First-principles data

We ran r²SCAN+rVV10 on VSnS2Se2 [Pm, no. 6] ((100) plane strained biaxially by +4.5%, remaining dimensions unchanged) and found that its magnetic moment per atom is 0.13 Bohr magnetons per atom.

We ran DFT-LDA on TiCoBi [F-43m, no. 216] (using the TiCoSb cell parameters) and found that its magnetic moment per atom is 0.00 Bohr magnetons per atom.

We ran LDA (VWN) on PtNi5 [P-62m] and found that its magnetic moment per atom is 0.58 Bohr magnetons per atom.

We ran r2SCAN meta-GGA on FeCoNi [Amm2] (on the lattice of FePtNi) and found that its magnetic moment per atom is 1.84 Bohr magnetons per atom. In experiments on unstrained Fe0.333Co0.333Ni0.333 (alloy, Fm-3m), the saturation moment per atom is 1.702 μB (5 K, SQUID magnetometry).

When ZrRuFeSn [F-43m, no. 216] (using the ZrRuFeGe cell parameters) is calculated with DFT (PBEsol), the magnetic moment per atom is 0.00 Bohr magnetons per atom.

We ran DFT (PBEsol) on CaCoAgSi2 [I-4m2, no. 119] and found that its magnetic moment per atom is 0.14 Bohr magnetons per atom.

When Fe3Ir2PdNi6 [Pmm2, no. 25] is calculated with r2SCAN meta-GGA, the magnetic moment per atom is 1.24 Bohr magnetons per atom.

When Ba3ScFe2O9 [P-3m1, no. 164] is calculated with DFT (PBEsol), the magnetic moment per atom is 0.44 Bohr magnetons per atom.

We ran DFT (PBEsol) on CoRhNi10 [I4/mmm, no. 139] and found that its magnetic moment per atom is 0.75 Bohr magnetons per atom.

When HfTiAu2 [C2/m, no. 12] ([100] axis strained uniaxially by +2.4%) is calculated with HSE06 hybrid DFT, the magnetic moment per atom is 0.41 Bohr magnetons per atom.

When Y3TiO [Pm-3m, no. 221] is calculated with AM05, the magnetic moment per atom is 0.16 Bohr magnetons per atom.

We ran MS-B86bl on Mn6FeAlO2 [Fm-3m, no. 225] and found that its magnetic moment per atom is 2.16 Bohr magnetons per atom.

We ran DFT-LDA on HfMnRhFe [F-43m, no. 216] and found that its magnetic moment per atom is 1.11 Bohr magnetons per atom.

We ran PBEsol+SOC on manganous bromide (MnBr2) [C2/m, no. 12] and found that its magnetic moment per atom is 0.00 Bohr magnetons per atom.

We ran HSE06 hybrid DFT on Mn2CoInN [P4/mmm, no. 123] ((001) plane strained biaxially by -1%) and found that its magnetic moment per atom is 1.54 Bohr magnetons per atom.

When hexagonal gadolinium sesquioxide ((11-20) plane strained biaxially by +1.6%) is calculated with PBEsol+SOC, the magnetic moment per atom is 2.78 Bohr magnetons per atom.

We ran PBEsol+SOC on C4H12Cl2CoN20 [P4nc, no. 104] and found that its magnetic moment per atom is 0.03 Bohr magnetons per atom.

When WFeRu6 [P4/mmm, no. 123] is calculated with DFT (PBEsol) (remark: not the ground state), the magnetic moment per atom is 0.00 Bohr magnetons per atom.

When Ti2NbCo3 [Amm2, no. 38] is calculated with BEEF-vdW, the magnetic moment per atom is 0.50 Bohr magnetons per atom.

We ran DFT-LDA on IrCo8 [I4/mmm, no. 139] (under an applied pressure of 16 GPa) and found that its magnetic moment per atom is 1.04 Bohr magnetons per atom.

We ran LAK on MnGaGe [P4/nmm, no. 129] (FM ordering) and found that its magnetic moment per atom is 1.09 Bohr magnetons per atom. Experimentally, MnGaGe (Cu2Sb type, P4/nmm) has a saturation moment per atom of 0.553 μB.

We ran HSE06 hybrid DFT on Li2BaCrO4 [I-42m, no. 121] (using the Li2SrCrO4 cell parameters) and found that its magnetic moment per atom is 0.25 Bohr magnetons per atom.

We ran MS1 on V2Co4PtGeSi4 [I4mm, no. 107] and found that its magnetic moment per atom is 0.26 Bohr magnetons per atom.

We ran DFT (PBEsol) on BaSrCaRuO6 [F-43m, no. 216] (remark: not the ground state) and found that its magnetic moment per atom is 0.19 Bohr magnetons per atom.